Computed values

When Sn3Ge3SeS2Te3 (No. 8) is calculated with LDA, the volume is 25 Å³ per atom.
We ran PBEsol on rhombohedral Bi (No. 166) (remark: doubtful) and found that its density of states within about 0.4 eV of the Fermi level is 0.250 states/eV per atom.
When a freestanding sheet of BiSbSTe2 (No. 160) (3 layers) is calculated with r2SCAN+D3(BJ) (remark: doubtful), the ionization potential is 4.0 eV.
When a sheet of 3R-MoSe2 (R3m) (4 layers) is calculated with rVV10, the hole mass (harmonic mean over directions) is 0.887 m_e.
We ran PBEsol on Sr5Si2Se (No. 123) and found that its density of states within about 0.4 eV of the Fermi level is 0.647 states/eV per atom.
When a (10-10)-oriented surface of wurtzite CdTe (7.9 Å film) is calculated with r2SCAN+D4, the electron affinity is 3.8 eV. As measured, CdTe (F-43m) has an electron affinity of 4.28 eV.
When the neutral Ca vacancy (V_Ca) in CaFCl (No. 194) (24-atom cell) is calculated with PBE+D3, the computed widest gap near the Fermi level is 5.702 eV and the computed gap between filled and empty levels is 0.000 eV.
When a neutral Ni antisite on the As site (Ni_As) in Ni2SrAs2 (No. 139) (under +3% of biaxial strain in the (001) plane (on the ordered crystal's own axes), 25-atom cell, from the pure elements) is calculated with r²SCAN (remark: doubtful: it includes the strain energy of another functional's geometry), the formation energy is 2.0 eV.
We ran PBE on a (100)-oriented surface of AlInP2 (No. 31) (6.0 Å film) and found that its electron affinity is 4.2 eV.
When a substitutional Si impurity at the C site (Si_C) in Zr2CN (No. 166) (1 in 8) is calculated with PBEsol, the substitution energy is 3.1 eV.
When a substitutional P impurity at the S site (P_S) (site 3 of 3) in Sn2S3Se (No. 44) (1 in 12) is calculated with LDA (remark: doubtful: it includes the strain energy of another functional's geometry), the substitution energy is 2.4 eV.
We ran PBEsol on a (10-10)-oriented surface of CoCdO2 (No. 166) (4.4 Å film) and found that its density of states within about 0.2 eV of the Fermi level is 0.614 states/eV per atom, its spin polarisation near the Fermi level is -49.55 % and its largest spin moment on one atom is 2.030 μB.
When neutral interstitial Ga (Ga_i) in GaInN2 (No. 160) (28-atom cell) is calculated with PBE, the largest shift of a host atom is 1.139 Å.
When a (11-20)-oriented surface of TaYC2 (No. 166) (6.5 Å film) is calculated with r²SCAN, the density of states within about 0.2 eV of the Fermi level is 0.133 states/eV per atom.
We ran r²SCAN on a substitutional N impurity at the O site (N_O) (next to 1 Hf and 1 Sn) in SnHfO4 (No. 51) (6.25% N) and found that its lattice constant a is 3.998 Å, its lattice constant b is 6.521 Å, its lattice constant c is 9.418 Å, its mean distance from the doped site to its 2 nearest neighbours is 2.015 Å and its change in volume per atom is 0.690 %.
When Ga2CaAs2 (No. 166) is calculated with PBE, the lattice constant a is 4.038 Å, the lattice constant c is 25.21 Å, the density is 4.609 g/cm³, the mean distance to the nearest neighbour is 2.615 Å and the shortest distance between two atoms is 2.472 Å. Experiment gives Ga2CaAs2 (trigonal) a density of 4.793 g/cm³ (200 K, calculated from X-ray cell).
We ran PBE on a neutral Cu vacancy in chalcopyrite CuGaSe2 (I-42d) (32-atom cell) and found that its mean outward shift of the defect site's first shell of neighbours is -0.102 Å and its largest shift of a host atom is 0.108 Å.
When CrCTe (No. 31) is calculated with PBE, the volume is 15 Å³ per atom.
We ran LDA on a (11-20)-oriented surface of ZnHgSe2 (No. 160) (4.1 Å film) and found that its electron affinity is 3.9 eV.
When Al substituting for Ge (site 1 of 2) in SnZrGe2Si2N8 (Pm) (1 in 6) is calculated with r2SCAN+D3(BJ) (remark: doubtful: the moment doesn't fit the electron count, so bands are partly filled on this k-mesh), the net spin moment of the cell is 0.884 μB and the largest spin moment on one atom is 0.185 μB.
When Hf2ZrTiN4Br4 (Fmm2) is calculated with PBE+D3(BJ), the bulk modulus is 42 GPa.
When PbGe3 (No. 115) is calculated with PBE+rVV10L, the density of states within about 0.4 eV of the Fermi level is 0.165 states/eV per atom.
We ran r2SCAN+rVV10 on the (001) surface of HfZr2CN2 (Immm) (19.6 Å film) and found that its computed band gap is 0.0 eV.
When a (11-20)-oriented surface of AlZnScO4 (No. 160) (8.0 Å film) is calculated with PBE, the electron affinity is 2.5 eV.
When a neutral Fe-on-In antisite in InFe3O6 (R3) (40-atom cell) is calculated with PBEsol, the density of states within about 0.4 eV of the Fermi level is 0.703 states/eV per atom, the spin polarisation near the Fermi level is -64.43 %, the net spin moment of the cell is 33 μB and the largest spin moment on one atom is 3.496 μB.
When a substitutional Fe impurity at the Ni site (Fe_Ni) in NiCoO2 (No. 166) (1 in 7) is calculated with PBE, the density of states within about 0.4 eV of the Fermi level is 0.720 states/eV per atom, the spin polarisation near the Fermi level is -57.67 %, the net spin moment of the cell is 3.571 μB and the largest spin moment on one atom is 3.672 μB.
When Sb substituting for Ge (site 3 of 3) in Ge3Si5 (R3m) (1 in 12) is calculated with GFN1-xTB (tight binding), the computed widest gap near the Fermi level is 0.260 eV and the computed gap between filled and empty levels is 0.000 eV.
When Al substituting for Mo (site 4 of 4) in Mo2S2SeTe (P3m1) (1 in 12) is calculated with LDA (remark: doubtful), the net spin moment of the cell is 0.125 μB and the largest spin moment on one atom is 0.118 μB.
When the (010) surface of TiSi (Cmmm) (16.7 Å film) is calculated with PBE, the density of states within about 0.2 eV of the Fermi level is 0.672 states/eV per atom.
We ran r²SCAN on Ga3InSb4 (No. 215) (remark: doubtful: it includes the strain energy of another functional's geometry) and found that its energy of mixing from InSb and GaSb in the F-43m structure is 15.74 meV/atom.
We ran HSE06@PBE on the (001) surface of γ-SnF2 (P41212) (10.3 Å film) and found that its ionization potential is 6.2 eV.
We ran rVV10 on the neutral Na vacancy (V_Na) in NaPF6 (No. 148) (32-atom cell) and found that its net spin moment of the cell is 1 μB and its largest spin moment on one atom is 0.082 μB.